DFT results

| Compound | Symmetry | System | Method | Remark | Result | experimental value |
|---|---|---|---|---|---|---|
| trigonal LiNbO3(11-20) surface | - | 7.6 Å thick film | HSE06@PBE | - | ionization energy 8.28 eV | - |
| ε-Ti2N | P42/mnm | - | PBE | - | enthalpy of formation -1.32 eV per atom | formation enthalpy = -397.4 kJ/mol (handbook value quoted as experimental) |
| TiVO4 | Cmmm | neutral vacant O site (next to 1 Ti and 2 V), simulation box of 24 atoms | RPBE | - | density of states N(E) averaged over approximately EF ± 0.4 eV 0.390 states/eV per atom; spin polarization around the Fermi energy 89.32 %; net spin magnetization integrated over the cell 6 μB; largest local magnetic moment (spin contribution) 1.350 μB | - |
| HfWVIrO8 | Pmmm | - | LDA | doubtful | mean atomic volume 10.8 A^3/atom | - |
| LaAgF4(11-20) surface | R-3m | 6.2 Å thick film | PBEsol | - | conduction band minimum below the vacuum level 2.85 eV | - |
| YSc2In2N5 | Imm2 | - | MACE-MPA-0 (machine-learned potential) | - | polycrystalline transverse sound velocity 4.090 km s⁻¹; θD^el 577.4 K | - |
| L1₁-ordered PtCu | - | neutral vacant Pt site, 32-site supercell, μ_Pt at the Pt-rich limit | SevenNet-0 (machine-learned potential) | - | E_form 1.35 eV | - |
| TiSnSSe3 | - | two-dimensional crystal | PBE | - | lattice constant a 3.611 Å; lattice constant b 6.618 Å; geometric thickness (center to center of the outermost atoms) 3.141 Å | - |
| ordered PbSe0.5Te0.5(11-20) surface | R-3m | 4.4 Å thick film | PBE | - | calculated minimum direct band gap 1.323 eV | bulk PbSe0.5Te0.5 (alloy, Fm-3m): band gap = 0.3 eV (300 K, optical gap) |
| AlCl3 | C2/m | two-dimensional crystal, thickness 1 layer | PBE+D3(BJ) | - | cleavage energy 0.18 J/m² | - |
| Ga5As3Sb2 | C2 | (100) surface, 14.1 Å film | PBE | - | ionization energy 4.39 eV | - |
| Na2LiSc3N3Cl3 | Cm | - | PBEsol | - | Na–neighbour distance averaged over the 6 closest atoms 2.660 Å; Li–neighbour distance averaged over the 6 closest atoms 2.467 Å | - |
| ZnSe | - | (10-10) film, about 14 Å thick, with S for the outermost Se | PBE | - | conduction band minimum below the vacuum level 4.02 eV | - |
| ordered In2.5Al0.5NSb2 | Pm | neutral vacant Sb site (site 1 of 4), 24-atom supercell, elemental reference states | r2SCAN | - | E_form 1.77 eV | - |
| ordered In0.5Ga0.5Te(11-20) surface | R-3m | 4.3 Å thick film | PBE | - | E_surf 0.12 J/m² | - |
| ordered Sn0.5Ge0.5HfO3 | - | Zr substituting for Hf in a sheet, 1 in every 6 substituted | LDA | doubtful | conduction band minimum below the vacuum level 3.19 eV | - |
| Au2In3Sn(10-11) surface | R-3m | 8.0 Å thick film | vdW-DF-C09 | doubtful: it includes the strain energy of another functional's geometry | E_surf 0.88 J/m² | - |
| WSeTe | - | P substituting for Se in a sheet, 1 in every 12 substituted | PBEsol | - | net spin magnetization integrated over the cell 1 μB; largest local magnetic moment (spin contribution) 0.189 μB | - |
| AlIn2Ga3N6 | Cm | - | MACE-MPA-0+D3(BJ) (machine-learned potential) | - | Hill-averaged shear modulus GH 83.50 GPa; Young's modulus (Voigt–Reuss–Hill average) 212.4 GPa; max. Γ phonon freq. (computed cell) 706.1 cm⁻¹; energy of mixing ΔE_mix (reference states: AlIn5N6 and AlGa5N6, both in space group P31m) 34.76 meV atom⁻¹; VRH Poisson's ratio 0.272; Vickers hardness HV from an empirical formula 12.61 GPa | - |
| ordered In0.5Ga0.25Al0.25Sb(11-20) surface | P3m1 | 6.7 Å thick film | LDA | - | ionization energy 5.02 eV | - |
| HfTa2C3 | I4/mmm | - | rev-vdW-DF2 | - | density of states N(E) averaged over approximately EF ± 0.2 eV 0.287 states/eV per atom | - |
| diamond cubic Si(001) surface | Fd-3m | H-passivated thin film, t = 16.3 Å | PBE | - | ionization energy 4.88 eV | - |
| ordered Sc0.8Al0.2N(100) surface | C2/m | 18.0 Å thick film | r2SCAN | - | vacuum work function 3.22 eV | - |
| ordered Ta0.5Nb0.5P | Pmm2 | - | PBEsol | - | Hill-averaged shear modulus GH 120.9 GPa; Young's modulus (Voigt–Reuss–Hill average) 304.4 GPa | - |
| LiGaTaS4 | Imma | - | MACE-MPA-0 (machine-learned potential) | - | mean atomic volume 19.8 A^3/atom | - |
| In2GaAl3P6 | Cm | - | PET-OMat-S (machine-learned potential) | - | isotropic aggregate VP 6.007 km s⁻¹; polycrystalline transverse sound velocity 3.388 km s⁻¹; θD^el 397.1 K | - |
| zincblende Si0.5Ge0.5 | F-43m | - | PET-OMAD-S (machine-learned potential) | - | bulk modulus B0 77 GPa | - |
| Cs2PdHgI3Cl3 | Fmm2 | - | PW91 | - | me* 1.00 m_0 | - |
| β-Si3N4 | - | - | LAK | - | calculated minimum direct band gap 5.551 eV | Si3N4 (c (cubic), Fd-3m): band gap = 4.8 eV |
| Mg2Zn5O7 | R3m | neutral vacant O site (site 1 of 7), 42-atom supercell, elemental reference states | MACE-MPA-0 (machine-learned potential) | - | E_form 5.87 eV | - |
| ordered Hf0.25Zr0.5Ti0.25Se2 | P2/m | two-dimensional crystal, thickness 1 layer | r2SCAN+D3(BJ) | - | calculated bandgap energy 0.44 eV | - |
| delta-MoN | P63mc | - | LDA | - | density of states N(E) averaged over approximately EF ± 0.4 eV 0.399 states/eV per atom | - |